Calculated properties

According to GGA-PBEsol, Na2SrPbI6 [R3, no. 146] has a cell volume per atom of 40.6 Å³/atom. According to BEEF-vdW, Mg6Ga3Si2Ge [C2, no. 5] has a cell volume per atom of 19.9 Å³/atom. At the DFT-LDA level, α-NaFeO2-type SrHfN2 [R-3m, no. 166] (+1% (0001) biaxial strain) shows a cell volume per atom of 13.9 Å³/atom. At the PET-OMAD-S (machine-learned potential) level, RhSi [P21/c] shows a cell volume per atom of 13.0 Å³/atom. When it is measured, the volume is 13.04 Å³/atom (diffraction).